Compound, Symmetry, Theory, Volume [Å³/atom], expt.
Ac2InCrS6, P21/c, DFT (r2SCAN), 23.1, -
Se, Cc, r²SCAN+rVV10, 34.6, "Se (P21/c): volume = 28.47 Å³/atom (173 K, diffraction)"
NaTl2PaSe4, P2/m, r²SCAN+rVV10, 28.8, -
Rb2Cu2MnCl6, C2/m, r²SCAN+U+rVV10, 25.1, -
C8H12ClN3O3S, P21, r²SCAN+rVV10, 9.4, -
RhIr3Ga4, P4/mmm, DFT (r2SCAN), 13.8, -
K2ReCl5F, I4mm, r²SCAN+rVV10, 24.6, -
Tl2Ag2PtO6, C2/m, DFT (r2SCAN), 16.1, -
YMnSn2, Pbam, DFT (r2SCAN), 23.2, -
Hf2Pd2AlSb, I-42d, DFT (r2SCAN), 20.3, -
MnNi4Zn3, R-3m, DFT (r2SCAN), 11.8, -
La3Pd2Au4, C2/m, DFT (r2SCAN), 23.8, -
Ce4O4S3, Pbam, DFT (r2SCAN), 18.2, volume = 17.91 Å³/atom (diffraction)
CaLaON, P4/mmm, DFT (r2SCAN), 16.6, -
Cu8Zn, I4/mmm, DFT (r2SCAN), 11.7, -
Ra3CdGe2O8, P-3m1, DFT (r2SCAN), 16.7, -